## tetragonal Co₄PtSi₅ [P4/m]
SevenNet-l3i5 (machine-learned potential) results
atomic volume: 11 A^3/atom

## monoclinic Hf₂ZrScNb₄ [Cm]
HSE06 results
density of states within about 0.4 eV of the Fermi energy: 1.035 states/eV per atom

## Y2Cd3Si2 [C2/m]
r2SCAN results
bulk modulus B_0: 76 GPa

## cubic NiCo₂ [Fd3̄m], using the RhCo₂ cell parameters
BEEF-vdW results
total magnetic moment per atom: 1.4 μB per atom

## TiSe2 [P63mc], -3% biaxial strain in the (0001) plane
rev-vdW-DF2 results
atomic volume: 21 A^3/atom
measured: unstrained TiSe2 (P-3m1): volume = 21.60 Å³/atom (diffraction)

## zinc-blende cadmium(II) selenide [F4̄3m], (110)-plane biaxial strain: +0.8%
GW (G0W0 from HSE06) results
calculated E_gap: 1.8 eV
measured: unstrained CdSe (zincblende, F-43m): band gap = 1.7 eV (300 K)

## trigonal PdNi₆Si₄ [P3m1]
r²SCAN-L results
remark: doubtful: it includes the strain energy of another functional's geometry
E_form: -0.3 eV/atom

## orthorhombic TiPt₃Al₅ [Imm2], +1% uniaxial strain parallel to [100]
PET-OMAD-S (machine-learned potential) results
strain-induced change in total energy: 0.563 meV atom⁻¹
axial stress under uniaxial loading (tensile positive): 1.083 GPa